Computed values

| Formula | Symmetry | Case | Functional | Remark | Result | experiment |
|---|---|---|---|---|---|---|
| ZrTiN2 | R-3m | - | r²SCAN | - | mean atomic volume 10.8 Å³/atom | - |
| alpha-Ti | - | - | GFN1-xTB (tight binding) | - | lowest ω_opt(Γ) (< 0 if imaginary) 152.2 cm⁻¹ | - |
| GeSiCSn | Pmm2 | - | PBE | - | near-Fermi-level density of states (DOS, window half-width ≈ 0.2 eV) 0.291 states/eV per atom; mean Fermi velocity ⟨v_F⟩ 7.914 10⁵ m/s | - |
| Y2Zr2O7 pyrochlore | - | biaxial ε_∥ = -2.4%, (001) plane | r²SCAN+rVV10 | - | electron effective mass 0.74 m_0 | - |
| rhombohedral YOF | R-3m | +1.2% biaxial strain in the (0001) plane | PBEsol | - | calculated band-gap energy 4.91 eV | unstrained YOF (R-3m): band gap 7.2 eV (powder) |
| B2 ScCu | Pm-3m | - | r²SCAN | - | bulk elastic modulus 95 GPa | - |
| VO2 | Fm-3m, No. 225 | pressure: 6 GPa | r²SCAN | - | near-Fermi-level density of states (DOS, window half-width ≈ 0.2 eV) 0.588 states/eV per atom; mean Fermi velocity ⟨v_F⟩ 1.533 10⁵ m/s; spin polarization P close to the Fermi level 100 %; largest local spin magnetic moment μ_spin 1.169 μ_B | - |
| ordered W0.75Mo0.25O2 | Imm2, No. 44 | - | PBE | doubtful: it includes the strain energy of another functional's geometry | heat of formation -1.94 eV per atom | - |